{"compound": "La-Cu-Sn compound LaCu2Sn2", "space_group": "P4/nmm", "system": "(1 0 0)-oriented surface, 4.5 Å film", "method": "GGA-PBE", "work function [eV]": 4.02}
{"compound": "TaWN2", "space_group": "Pmm2", "method": "r²SCAN+rVV10", "density of states within about 0.4 eV of the Fermi level [states/eV per atom]": 0.377}
{"compound": "Ge1 Si1", "space_group": "Iba2", "method": "PET-MAD-S 1.6 (machine-learned potential)", "volume [Å³ per atom]": 19.6}
{"compound": "ZnI2", "system": "sheet", "method": "LDA", "electron affinity [eV]": 3.30}
{"compound": "W3Ge2Si4", "space_group": "C2/m", "system": "(010) surface, 9.1 Å film", "method": "LDA", "surface energy [J/m²]": 2.39}
{"compound": "Se4 Te2 Ti2 Zr1", "space_group": "C2/m", "method": "LDA", "density of states within about 0.4 eV of the Fermi level [states/eV per atom]": 0.376}
{"compound": "B2 MnRh", "system": "(1 1 0)-oriented surface, 12.7 Å film", "method": "SevenNet-0 (machine-learned potential)", "surface energy [J/m²]": 1.51}
{"compound": "SnF2 (tin(II) fluoride)", "space_group": "P4_12_12", "system": "indium substitutional on tin (InSn), 1 in 8", "method": "GGA-PBEsol", "theoretical widest gap near the Fermi level [eV]": 1.684, "theoretical gap between filled and empty levels [eV]": 0.389}
{"compound": "B20 RuGe", "method": "HSE", "remark": "doubtful: the step to a band edge, which was taken from another method's bands, may not hold here", "theoretical band gap [eV]": 0.58, "experiment": "band gap = 0.15 eV (B20 cubic, ceramic, electrical resistivity)"}
{"compound": "InAl2Sb3", "space_group": "P3m1", "system": "neutral In-on-Sb antisite (next to 1 Al and 3 In), 24-atom cell", "method": "GGA-PBEsol", "mean outward shift of the defect site's first shell of neighbours [Å]": -0.011, "largest shift of a host atom [Å]": 0.165}
{"compound": "barium strontium titanium oxide (Ba2SrTi3O9)", "space_group": "P4mm", "method": "GGA-PBE", "lattice constant a [Å]": 3.973, "lattice constant c [Å]": 12.34}
{"compound": "Mg3 S1 Se2", "space_group": "Cmc2_1", "system": "(0 1 0)-oriented surface, 7.2 Å film", "method": "GGA-PBEsol", "electron affinity [eV]": 3.49}
{"compound": "strontium ruthenium arsenide (SrRu2As2)", "space_group": "I4/mmm", "system": "(1 0 0)-oriented surface, 8.3 Å film", "method": "GGA-PBEsol", "surface energy [J/m²]": 1.57}
{"compound": "hafnium zirconium nitride (HfZr5N6)", "space_group": "P-1", "system": "lead substitutional on zirconium (PbZr) (site 2 of 3), 1 in 10", "method": "PET-MAD-S 1.6 (machine-learned potential)", "substitution energy [eV]": 6.32}
{"compound": "CuO", "space_group": "P42/mmc", "system": "(101) surface, 7.6 Å film", "method": "r²SCAN+D3(BJ)", "theoretical band gap [eV]": 0.00}
{"compound": "tungsten molybdenum silicide (W2MoSi6)", "space_group": "C222", "system": "neutral silicon monovacancy (VSi) (next to 1 Mo, 5 Si and 4 W), 36-atom cell, from the pure elements", "method": "LDA", "remark": "doubtful: it includes the strain energy of another functional's geometry", "defect formation energy [eV]": 1.37}
{"compound": "LaCu2Si2", "space_group": "I4/mmm", "system": "(100) surface, 8.2 Å film", "method": "GGA-PBEsol", "density of states within about 0.2 eV of the Fermi level [states/eV per atom]": 0.491}
{"compound": "niobium nickel silicide (NbNiSi)", "space_group": "F-43m", "system": "neutral nickel antisite on the niobium site (NiNb), 24-atom cell", "method": "r²SCAN+rVV10", "density of states within about 0.4 eV of the Fermi level [states/eV per atom]": 0.581}
{"compound": "Pt2Mo-type VNi2", "system": "(0 0 1)-oriented surface, 3.7 Å film", "method": "MEAM (force field)", "surface energy [J/m²]": 2.44}
{"compound": "Cd1 Mg2 O12 Sn4 Zn1", "space_group": "Pm", "method": "GGA-PBE", "theoretical band gap [eV]": 1.37}
{"compound": "As1 In3 Sb2", "space_group": "I-4m2", "system": "(1 0 0)-oriented surface, 9.0 Å film", "method": "r²SCAN", "mean distance to the nearest neighbour [Å]": 2.734, "distance between the film's outermost nuclei [Å]": 7.507, "shortest distance between two atoms [Å]": 2.616}
{"compound": "PbSn4Se5", "space_group": "I4/mmm", "system": "(110) surface, 6.0 Å film", "method": "GGA-PBEsol", "electron affinity [eV]": 3.44}
{"compound": "C1 In2 S1", "space_group": "P3m1", "system": "tin substitutional on indium (SnIn) (4-fold site), under +1% of biaxial strain in the (0001) plane (on the ordered crystal's own axes), 25% Sn", "method": "GGA-PBEsol", "lattice constant a [Å]": 3.828, "lattice constant c [Å]": 6.680, "mean distance from the doped site to its nearest neighbour [Å]": 2.175, "change in volume per atom [%]": 1.417}
{"compound": "TlAlF4 (thallium tetrafluoroaluminate)", "space_group": "I4/mcm", "method": "GGA-PBEsol", "lattice constant a [Å]": 5.088, "lattice constant c [Å]": 12.70, "experiment": "a = 5.142, c = 12.807 Å (diffraction)"}
{"compound": "hafnium zirconium nitride (HfZr2N3)", "space_group": "P2/m", "system": "neutral hafnium monovacancy (VHf), 24-atom cell", "method": "GGA-PBE", "density of states within about 0.4 eV of the Fermi level [states/eV per atom]": 0.273}
{"compound": "tin lead aluminum oxide (SnPbAl4O8)", "space_group": "Pm", "method": "SevenNet-0+D3(BJ) (machine-learned potential)", "energy of formation [eV per atom]": -2.56}
{"compound": "tetragonal SrHfO3", "space_group": "I4/mcm", "system": "(100) surface, 8.6 Å film", "method": "GGA-PBEsol", "ionization potential [eV]": 5.98}
{"compound": "ScNbO4 (scandium niobate)", "space_group": "C2/c", "method": "GGA-PBE", "mean distance from Nb to its 4 nearest neighbours [Å]": 1.901}
{"compound": "Ti-Ta-Nb-Mo compound TiTaNbMo3", "space_group": "Cmm2", "system": "(0 1 0)-oriented surface, 9.1 Å film", "method": "LDA", "work function [eV]": 4.83}
{"compound": "eta-AuSn4", "space_group": "Ccce", "system": "(001) surface, 13.0 Å film", "method": "PET-OMat-S (machine-learned potential)", "surface energy [J/m²]": 0.42}
{"compound": "orthorhombic germanium monoselenide", "system": "ultrathin sheet, 1 layer", "method": "rev-vdW-DF2", "remark": "doubtful", "cleavage energy [J/m²]": 0.46}
{"compound": "yttrium scandium indium nitride (YSc2InN4)", "space_group": "I-4m2", "method": "GGA-PBEsol", "theoretical band gap [eV]": 0.68}